First-principles data

crystal; symmetry; system; observed; functional; remark; magnetic moment per atom [μ_B/atom]
Cl5 Co1 F1 Sn1; P1; at 1 GPa; -; DFT-r2SCAN; -; 0.4
Pb2Mn2S3Te; Pm; -; -; HISS; not the ground state; 1.2
Al2 Co3 Cu1; P4mm; (001)-plane biaxial strain: +3%; -; AM05; -; 0.4
Al1 Co2 Si1; Immm; -; -; DFT-HSE06; -; 0.4
Fe1 Pd2 Pt1; P4/mmm; -; -; TASK; -; 1.2
B2 Co1 Fe3; Fmm2; -; -; SCAN; -; 1.4
Cr1 Mo1 Ti2; Fm-3m; -; -; DFT-PBEsol; "not the ground state; doubtful: two programs disagree under PBEsol"; 0.5
Ce1 Mg1 Sn1; I4/mmm; (100) plane strained biaxially by +3%, remaining dimensions unchanged; -; LDA+SOC; -; 0.3
Co1 Pd1 Ti4; P4/mmm; -; -; r2SCAN+SOC; -; 0.1
Al4 Co1 Pt1 Rh2; R-3m; -; -; DFT-HSE06; -; 0.2
Al1 Co1 Mn2; F-43m; (110)-plane biaxial strain: +3%; unstrained Al1 Co1 Mn2 (F-43m): saturation moment per atom = 0.4825 μB (polycrystal, spontaneous magnetisation from isotherms at 2 K up to 10 T); rev-vdW-DF2; -; 1.8
Pd3 V1; Pm-3m; under uniaxial strain of +0.75% in the [111] direction; -; DFT-PBEsol; "not the ground state; doubtful"; 0.3
Mn3 Nb2 Sc1; P4/mmm; -; -; r2SCAN+SOC; -; 1.1
Br2 Co1 F2 K2; C2/m; -; -; DFT-PBEsol; -; 0.4
Bi1 Se2 Ti1; P-6m2; -; -; DFT (LDA); -; 0.0
Ag1 Co2 Ru1; P3m1; at 3 GPa; -; DFT-r2SCAN; -; 0.8